DFT results

1. Na3FeP2O8 (C2/c, no. 15): r2SCAN maximum atom-resolved spin moment 4.200 Bohr magnetons
2. YCu3Te3 (R-3, no. 148): LDA theoretical direct band gap 1.000 eV; vs observed: YCu3Te3 (trigonal, P-3): band gap 0.72 eV (thermal gap from conductivity)
3. cooperite (PtS), under +3.6% shear between [110] and [001]: GFN1-xTB (tight binding) (remark: doubtful: it relaxed to a cell whose proportions differ from the given one's by over 8%) strain energy Es 1.294 meV per atom, shearing stress (τ) 0.622 GPa
4. HfZrTiO6 (P3m1): LDA E_form -3.63 eV per atom
5. RhCu (P-6m2): PBEsol atomic volume 12.7 Å^3/atom
6. TaNiAl (Cmmm, no. 65): MACE-MPA-0 (machine-learned potential) (remark: doubtful: it relaxed to a cell whose proportions differ from the given one's by over 8%) Hill shear modulus 61.88 GPa, Hill Young's modulus EH 165.0 GPa, Poisson's ratio (Hill) 0.333, isotropic aggregate VP 4.926 km/s, vt (polycrystal) 2.463 km/s, Debye temperature from elastic constants 337.6 K
7. Be2C (Fm-3m), +1.6% biaxial strain in the (110) plane: GW (G0W0 from LDA) theoretical direct band gap 5.058 eV
8. RbLiNb2O6 (R3, no. 146): MACE-MPA-0+D3(BJ) (machine-learned potential) min. optical phonon freq. at Γ (imag. as negative) 83.51 cm-1
9. BaMn2F7 (C2/c, no. 15): r2SCAN magnetic moment per atom 0.90 μ_B/atom
10. In2O3 (C2/m, no. 12): PBE theoretical band gap Eg 0.74 eV; vs observed: In2O3 (Ia-3): band gap 2.95 eV (ceramic, diffuse reflectance)
11. Ba2NdIn (Fm-3m), on the lattice of Sr2NdIn: PBE mean distance to the closest neighbouring atom 3.666 angstrom, mean distance between the barium site and the 8 closest atoms 3.666 angstrom
12. CdSn5Se6 (Cmm2, no. 35), [010] axis strained uniaxially by +0.5%: rVV10 atomic volume 28.9 Å^3/atom
13. W2AlN3 (C2/m, no. 12), keeping the W2VN3 lattice: PBEsol mean distance to the closest neighbouring atom 2.045 angstrom, mean distance between the aluminum site and the 6 closest atoms 2.009 angstrom
14. Ba2BiTaSe6 (Fm-3m, no. 225): PBEsol mass density 6.350 g/cm^3, mean distance to the closest neighbouring atom 2.796 angstrom, a-axis lattice constant 10.60 angstrom, average Se-site bond length (first coordination sphere) 2.527 angstrom
15. Hf2SSe3 (P3m1, no. 156): LDA atomic volume 22.6 Å^3/atom
16. KLaHf2O6 (Amm2), at 8 GPa, started as Cm: PET-OMAD-S (machine-learned potential) enthalpy difference with respect to the Amm2 structure 0.000 meV per atom
17. FePtNi6 (Fm-3m, no. 225), +2% (111) biaxial strain: EAM (force field) strain energy Es 9.903 meV per atom, avg. in-plane stress (+ = tension) 6.779 GPa
18. HfZrS2Se2 (P1, no. 1), 50% unlike-species pairs, P1 ordering: r2SCAN atomic volume 32.2 Å^3/atom
19. Si2CGe (Cm, no. 8): LDA DOS near EF (about ±0.4 eV) 0.137 states/eV per atom
20. SnTiO3 (Amm2): LDA E_form -2.58 eV per atom
21. Ga2AlAs3 (I-4m2, no. 119), [110] axis strained uniaxially by +2%: PBE strain energy Es 2.159 meV per atom, tension-positive uniaxial stress 1.528 GPa
22. cubic Cs2NaFeF6: PBEsol atomic volume 16.3 Å^3/atom; vs observed: volume 16.68 Å³/atom (diffraction)
23. NbW2MoS8 (P3m1), -1% biaxial strain in the (0001) plane: PBE+D3(BJ) atomic volume 17.3 Å^3/atom
24. HfZrC2 (P4/mmm, no. 123), [001] axis strained uniaxially by -3.6%: PW91 DOS near EF (about ±0.2 eV) 0.130 states/eV per atom
25. SnSi7 (Pm, no. 6), -1% (001) biaxial strain: PBEsol a-axis lattice constant 6.417 angstrom, cell parameter along the b axis 3.877 angstrom, c 6.843 angstrom, mass density 3.075 g/cm^3, mean distance to the closest neighbouring atom 2.363 angstrom, minimum distance from Si to its nearest neighbors 2.308 angstrom
26. CdZnS2 (P-4m2, no. 115): PBEsol static εr 9.6
27. MoReTe4, freestanding sheet: r2SCAN DOS near EF (about ±0.2 eV) 0.340 states/eV per atom
28. BaAl2HfO6 (P4/mmm, no. 123), at 5 GPa: CHGNet 0.3.0 (machine-learned potential) atomic volume 10.4 Å^3/atom
29. TaSiC2 (P3m1, no. 156), 12% unlike-species pairs, P3m1 ordering: TPSS (remark: doubtful: it includes the strain energy of another functional's geometry) ΔE relative to the P63mc configuration -134.1 meV per atom
30. Al2PAs (R3m, no. 160), -1% (0001) biaxial strain: GW (G0W0 from PBE) theoretical direct band gap 2.927 eV
31. TaNb4VN6 (P-6), +2% uniaxial strain along [1-100]: PBEsol theoretical band gap Eg 0.00 eV
32. WPt (P4/mmm, no. 123): PET-OMat-S (machine-learned potential) atomic volume 15.6 Å^3/atom